Compound	Symmetry	Functional	Volume [Å^3/atom]	measured
MnAl5 intermetallic	Pmma	r2SCAN meta-GGA	15	-
C10H24Cl2GeP2	C2/c	r2SCAN+rVV10	9	-
KH2Br	Pmmn	r2SCAN+rVV10	23	-
Sc4GeBiTe2	P2/m	r2SCAN+rVV10	25	-
Mo3Te2Se7Br10	P-1	r2SCAN+rVV10	31	volume 30.88 Å³/atom (295 K, diffraction)
Sc2IrGa3	P63/mmc	r2SCAN meta-GGA	17	-
PtCu2 intermetallic	C2/m	r2SCAN meta-GGA	13	-
CaLaRu2Si2	P4mm	r2SCAN meta-GGA	21	-
ZnPuF6·3H2O	P-1	r2SCAN+U	10	-
ScTi2NbN4 (scandium titanium niobium nitride)	P2/m	r2SCAN meta-GGA	10	-
VIr3In2 intermetallic	P4/mmm	r2SCAN meta-GGA	16	-
Ta4NbMo3 intermetallic	Pmmm	r2SCAN meta-GGA	17	-
FeCo3 intermetallic	P21/m	r2SCAN meta-GGA	11	-
SrCu2S2 (strontium copper sulfide)	I41/amd	r2SCAN meta-GGA	22	-
Cs3Rb2AgCl6 (cesium rubidium silver chloride)	C2/m	r2SCAN+rVV10	35	-
NdHoH2Cl4	P-6m2	r2SCAN+rVV10	20	-
Y2Zr2O5S2	I4/mmm	r2SCAN meta-GGA	17	-
GdInTe2	R-3m	r2SCAN+rVV10	34	-
Ca8MgAu2 intermetallic	C2/m	r2SCAN meta-GGA	34	-
K2Se2O5	P1	r2SCAN meta-GGA	21	-
RbAgBiBr6 (rubidium silver bismuth bromide)	C2	r2SCAN+rVV10	36	-
CaAcPuO6 (calcium actinium plutonium oxide)	P-31c	r2SCAN meta-GGA	16	-
HfTa3Mn4 intermetallic	P4/mmm	r2SCAN meta-GGA	14	-
AgZn2MnSe4	I-42m	r2SCAN meta-GGA	24	-